CrCa2OF6 (No. 9) was studied in PBE+U, where its largest spin moment on one atom equals 2.270 μB.

CdMnTe2 (Cmmm) was studied in PW91, where its largest spin moment on one atom equals 4.287 μB.

AlVCo3O6 (No. 8) was studied in PBE+U, where its largest spin moment on one atom equals 2.650 μB.

Al5NiFe (No. 38) was studied in PBE, where its largest spin moment on one atom equals 0.000 μB.

MnGa4 (Im-3m) was studied in RPBE, where its largest spin moment on one atom equals 1.249 μB. In the lab, it shows an ordered moment of 0.8 μB (for Mn, at 1.5 K, by neutron powder diffraction, on a polycrystal).

Within r2SCAN, K4RuIrO6 (C2) is found to have a largest spin moment on one atom of 1.594 μB.

Within PBE, Cu3Pt9VTa3 (No. 187) is found to have a largest spin moment on one atom of 2.180 μB.

V2Cu3O8 (No. 2) was studied in PBE+U, where its largest spin moment on one atom equals 0.500 μB.

NiCo2B (No. 62) was studied in PBE, where its largest spin moment on one atom equals 1.190 μB.

Within LDA, CoMgO2 (No. 156) (remark: not the ground state) is found to have a largest spin moment on one atom of 2.223 μB.

MnPS3 (No. 12) (+2.25% uniaxial strain along [010]) was studied in LDA+U (remark: doubtful: the result may have an error that comes from the set-up or the analysis), where its largest spin moment on one atom equals 4.349 μB. Experimentally, unstrained MnPS3 (C2/m) has an ordered moment of 4.43 μB (for Mn, by neutron diffraction).

MgFeO2 (Pmmm) (-0.5% biaxial strain in the (001) plane) was studied in PBE (remark: doubtful: the result may have an error that comes from the set-up or the analysis), where its largest spin moment on one atom equals 3.270 μB.